* Sn4C2PSe (space group Amm2, no. 38): HSE12 theoretical E_gap 0.00 eV
* RhCo5Pt2 (space group I4/mmm, no. 139), neutral Rh on the Co site (Rh(Co)) (next to 6 Co, 4 Pt and 2 Rh), 32-atom cell, from the pure elements: MACE-MPA-0 (machine-learned potential) E_form 0.17 eV
* γ′-Ni3Al (space group Pm-3m, no. 221), Ge atom occupying a Ni lattice site (Ge(Ni)), 1 in 24: r²SCAN average distance from the dopant site to its 12 nearest neighbors 2.524 Å, volumetric strain based on volume per atom 0.782 %
* Hf4ZrRh (space group P4/mmm, no. 123): r²SCAN a-axis length 3.225 Å, c-axis length 11.89 Å
* Pt3Sn4 (space group R-3m): MACE-MPA-0 (machine-learned potential) bulk elastic modulus 102 GPa
* Cd5ZnS4Te2 (space group P3m1, no. 156), neutral Cd vacancy (V(Cd)) (site 2 of 5), 36-atom cell: PBEsol+U theoretical gap between the highest occupied and lowest unoccupied levels 0.000 eV
* CeNi9Si2 (space group I4_1/amd, no. 141): rMS-RPBEl DOS near EF (about ±0.4 eV) 1.127 states/eV per atom
* RuPt4NiGe4 (space group Amm2, no. 38), neutral Ge vacancy (V(Ge)) (next to 1 Ni and 6 Pt), 30-atom cell: HSE06 DOS near EF (about ±0.4 eV) 0.281 states/eV per atom
* NbRhSb (space group F-43m, no. 216), (110) surface, 8.7 Å film: HSE06 theoretical minimum direct band gap 0.427 eV, maximum local spin moment 0.000 Bohr magnetons
* Zr3CoPtNiAl3 (space group P3, no. 143), neutral Al vacancy (V(Al)), 27-atom cell: r²SCAN (remark: doubtful: the average over energy may be far from the value at the Fermi level itself, and can even change the other way) DOS near EF (about ±0.4 eV) 0.519 states/eV per atom
* AgCu2 (space group P-3m1), (11-20) surface, 5.4 Å film: GGA-PBEsol (remark: doubtful: the k-mesh, or the interpolation on it, may be too coarse) DOS near EF (about ±0.2 eV) 0.349 states/eV per atom
* LiAgCuPS4 (space group Aem2, no. 39): GGA-PBEsol (remark: doubtful) effective mass of electrons 1.15 m_0
* CaY2Te3 (space group P-3m1, no. 164): r²SCAN a-axis length 4.415 Å, c-axis length 10.75 Å
* orthorhombic AgInS2, (100) surface, 10.5 Å film: HSEsol theoretical minimum direct band gap 1.811 eV; vs experiment: bulk AgInS2 (Pna21): band gap 1.98 eV (300 K, polarized electroreflectance)
* Nb2W5Mo5 (space group C2/m), Re substituting for W (next to 3 Mo, 2 Nb and 3 W), 20% Re: HISS DOS near EF (about ±0.4 eV) 0.323 states/eV per atom
* rock-salt PbTe (space group Fm-3m, no. 225), Ru atom occupying a Pb lattice site (Ru(Pb)), 1 in 16: MACE-MPA-0 (machine-learned potential) substitution energy E_sub 2.35 eV